First-principles data

Q: What does r²SCAN give for monoclinic ordered PdGa0.5Al0.5 in P2_1?
A: The volume is 14.6 Å³ per atom.

Q: What does HSE06+D3 give for TlBi2O2Cl5 in C2221?
A: The volume is 21.9 Å³ per atom.

In experiments on K3B6O10Br (R3m), the volume is 13.08 Å³/atom (293 K, diffraction).
Task: estimate the r²SCAN result for K3B6O10Br in R3m.
Answer: volume 13.1 Å³ per atom

Task: estimate the r²SCAN+rVV10 result for orthorhombic protactinium monocarbide in Pmm2.
Answer: volume 18.2 Å³ per atom

Task: estimate the r²SCAN result for orthorhombic CmRu2C2 in Fddd.
Answer: volume 13.7 Å³ per atom

Task: estimate the r²SCAN+rVV10 result for trigonal SrCCl in P-3m1.
Answer: volume 35.3 Å³ per atom

Task: estimate the r²SCAN result for Sm3Y2Pd2Sb in I-42m.
Answer: volume 26.5 Å³ per atom

Task: estimate the r²SCAN result for rhombohedral ordered Mg0.5Cd0.5Te in R3m.
Answer: volume 34.5 Å³ per atom

Q: What does r²SCAN give for orthorhombic LuOsGe in Pnma?
A: The volume is 17.9 Å³ per atom.

Task: estimate the r²SCAN result for LaTaC2 in P4/nmm.
Answer: volume 16.5 Å³ per atom

Q: What does r²SCAN give for rhombohedral Pb2LuNbO6 in R3?
A: The volume is 14.4 Å³ per atom.

Task: estimate the r²SCAN result for triclinic Ni17Ag6Ge3 in P-1.
Answer: volume 12.5 Å³ per atom

Task: estimate the r²SCAN result for rhombohedral NaAuF6 in R-3.
Answer: volume 14.3 Å³ per atom

Q: What does r²SCAN+rVV10 give for KZrTe2 in R-3m?
A: The volume is 31.0 Å³ per atom.

Q: What does r²SCAN+D4 give for monoclinic ZrOF in P2_1/c?
A: The volume is 13.6 Å³ per atom.

Q: What does r²SCAN give for hexagonal ZrVAs in P-62m?
A: The volume is 16.8 Å³ per atom.

Q: What does r²SCAN give for orthorhombic RbLaTiO4 in Pnma?
A: The volume is 16.0 Å³ per atom.

Measurements on NdRhO3 (Pnma) find a volume of 12.01 Å³/atom (294 K, diffraction).
Task: estimate the r²SCAN result for orthorhombic perovskite NdRhO3.
Answer: volume 12.2 Å³ per atom

Q: What does r²SCAN give for rhombohedral CaZn25OS25 in R3?
A: The volume is 19.5 Å³ per atom.

In experiments on MgSn(BO3)2 (R-3), the volume is 9.55 Å³/atom (diffraction).
Task: estimate the r²SCAN result for MgSn(BO3)2 in R-3.
Answer: volume 9.6 Å³ per atom

Task: estimate the r²SCAN result for tetragonal ordered Hf0.5Ti0.5N in I4_1/amd.
Answer: volume 10.7 Å³ per atom

Q: What does r²SCAN give for orthorhombic molybdenum borocarbide in Cmcm?
A: The volume is 10.3 Å³ per atom.

Q: What does r²SCAN give for Mg2InNbO6 in R3?
A: The volume is 11.2 Å³ per atom.

Task: estimate the r²SCAN+rVV10 result for SrZrTeO6 in P312.
Answer: volume 14.7 Å³ per atom

Q: What does r²SCAN+rVV10 give for trigonal Ti(HPO3)2 in P-3m1?
A: The volume is 11.3 Å³ per atom.

Q: What does r²SCAN give for tetragonal Mg2ZnF6 in P4_2/mnm?
A: The volume is 11.1 Å³ per atom.

Q: What does r²SCAN give for Th2GaAs in P4/mmm?
A: The volume is 27.8 Å³ per atom.

Task: estimate the GGA-PBE result for BaTi3S6 in P-31m.
Answer: volume 23.8 Å³ per atom

Task: estimate the r²SCAN result for orthorhombic CsGaH2 in Pnma.
Answer: volume 22.5 Å³ per atom

Q: What does GGA-PBE give for tetragonal TiNiPt2 in I4/mmm?
A: The volume is 14.3 Å³ per atom.

When YSnF7 (P21) is measured, the volume is 14.43 Å³/atom (293 K, diffraction).
Task: estimate the r²SCAN result for orthorhombic YSnF7 in Imm2.
Answer: volume 15.4 Å³ per atom

Task: estimate the r²SCAN result for ThCr2Si2-type SmCo2Si2.
Answer: volume 14.9 Å³ per atom